PBE run on tetragonal BiOCl in P4/nmm (remark: without LO-TO splitting) finished: top zone-centre optical mode = 474 cm⁻¹
HSEsol run on α-sodium molybdate (remark: of the electrons alone, at long wavelengths) finished: optical index n = 1.66, birefringence = 0.000; vs experiment: refractive index 1.714 (powder, at 589 nm, grain immersion)
optB88-vdW run on Er3Al5O12 in Ia-3d finished: average volume per atom = 10.8 Å³/atom; vs experiment: volume 10.75 Å³/atom (295 K, diffraction)
PBEsol run on hexagonal WC in P-6m2 finished: heat of formation = -0.23 eV per atom; vs experiment: formation enthalpy -38.1 kJ/mol (hexagonal, 298 K, error above 10%)
PBEsol run on TaCl3 in C2/m finished: heat of formation = -1.26 eV per atom; vs experiment: TaCl3 (phase not stated): formation enthalpy -130.5 kcal/mol, or -1.415 eV/atom (298 K)
RPA run on antimony(III) fluoride in Ama2, at the r2SCAN+rVV10 geometry finished: heat of formation = -2.36 eV per atom; vs experiment: formation enthalpy -915.5 kJ/mol (orthorhombic, 298 K)
G0W0@r2SCAN run on Bi3 Cs1 Se5 in Pnma, at the r2SCAN+rVV10 geometry finished: theoretical band gap = 1.64 eV
HSE06+D3 run on B11 Ba4 F1 O20 in Cmc21 finished: theoretical band gap = 6.81 eV
r2SCAN0 run on grossular (Ca3Al2Si3O12) finished: heat of formation = -3.37 eV per atom; vs experiment: formation enthalpy -6624.9 kJ/mol (grossular, 298 K)
OFR2 run on C11b tungsten disilicide finished: rigidity modulus μ of the isotropic aggregate = 200 GPa, isotropic modulus of elasticity E = 467 GPa, orientation-averaged Poisson's ratio = 0.165, elastic stiffness constant C11 = 442 GPa, elastic stiffness constant C12 = 123 GPa, elastic stiffness constant C13 = 101 GPa; vs experiment: shear modulus 204 GPa, Young's modulus 438 GPa (tetragonal), Poisson's ratio 0.14, C11 442.8 GPa, C12 121.7 GPa, C13 81 GPa
OFR2 run on hcp magnesium metal finished: average volume per atom = 22.0 Å³/atom; vs experiment: volume 23.24 Å³/atom (diffraction)
revTPSS run on In1 Na1 Te2 in I4/mcm finished: a-axis lattice constant = 8.276 Å, unit-cell edge length c = 7.166 Å; vs experiment: a = 8.33, c = 7.27 Å (diffraction)
MS2 run on Tl2212 in I4/mmm finished: a-axis lattice constant = 3.855 Å, unit-cell edge length c = 29.803 Å; vs experiment: a = 3.855, c = 29.318 Å (O8+delta)
rev-vdW-DF2 run on IrSb3 in Im-3 finished: a-axis lattice constant = 9.359 Å; vs experiment: a = 9.253 Å (skutterudite, 298 K)
PBEsol run on cotunnite-type CaH2 in Pnma finished: heat of formation = -0.63 eV per atom; vs experiment: formation enthalpy -181.5 kJ/mol (orthorhombic)
HSE06+D3 run on thortveitite-type Mn2P2O7 in C2/m (remark: D3 may have made this false; of the electrons alone, at long wavelengths) finished: optical index n = 1.71, birefringence = 0.0257; vs experiment: refractive index 1.695 (at 589 nm)
PBE0 run on S1 Se1 Zr1 in P3m1, at the r2SCAN+rVV10 geometry finished: theoretical band gap = 1.95 eV; vs experiment: S1 Se1 Zr1 (P-3m1): band gap 1.46 eV (single crystal, n-type, approximate)
r2SCAN+rVV10 run on B1 strontium sulphide (remark: of the electrons alone, at long wavelengths) finished: optical index n = 2.08, birefringence = 0.000; vs experiment: refractive index 2.11 (at 590 nm)
r2SCAN+D4 run on rhombohedral perovskite caesium germanium chloride finished: heat of formation = -1.57 eV per atom
HSEsol run on tetragonal BiOBr in P4/nmm finished: heat of formation = -1.16 eV per atom; vs experiment: formation enthalpy -297 kJ/mol
revTPSS run on calcium metavanadate in C2/m (remark: it relaxed far from the starting structure) finished: heat of formation = -2.58 eV per atom; vs experiment: formation enthalpy -2330 kJ/mol (298 K)
PBE+D3 run on C3 Fe7 in Pnma finished: bulk modulus K = 263 GPa; vs experiment: C3 Fe7 (hexagonal, ferromagnetic, P63mc): bulk modulus 201 GPa (300 K, powder XRD in diamond-anvil cell and multi-anvil press)
PET-MAD (a learned potential that was trained on r2SCAN), at its own relaxed structure and not DFT's run on AuCu3-type YPt3 finished: heat of formation = -1.07 eV per atom; vs experiment: formation enthalpy -348 kJ/mol (give or take 0.021, by direct synthesis calorimetry)
HSEsol run on LiF in Fm-3m finished: static relative permittivity = 8.9; vs experiment: static permittivity 8.9 (cubic)
revTPSS run on Pd2HfGa in Fm-3m finished: heat of formation = -0.77 eV per atom
HSE06 run on α-cesium chloride finished: average volume per atom = 36.4 Å³/atom; vs experiment: volume 35.04 Å³/atom (diffraction)
OFR2 run on Na2ZnGe2S6 in Cc finished: average volume per atom = 22.6 Å³/atom; vs experiment: volume 22.68 Å³/atom (293 K, diffraction)
PBEsol-1/2 run on Ba3Tb2P4S16 in Pbcn, on the r2SCAN structure (remark: 4f levels left out) finished: theoretical direct gap E_g^dir = 2.97 eV
OFR2 run on chalcopyrite ZGP finished: a-axis lattice constant = 5.426 Å, unit-cell edge length c = 10.695 Å; vs experiment: a = 5.465, c = 10.771 Å (chalcopyrite)
rev-vdW-DF2 run on baryte (barium sulfate) finished: average volume per atom = 14.4 Å³/atom; vs experiment: volume 14.45 Å³/atom (diffraction)
revPBE run on Bi2ZnB2O7 in Pba2 (remark: of the electrons alone, at long wavelengths) finished: optical index n = 2.13, birefringence = 0.0867
r2SCAN+D3 run on tetrapotassium hexaniobate in Pna21 finished: average volume per atom = 15.3 Å³/atom; vs experiment: volume 15.55 Å³/atom (diffraction)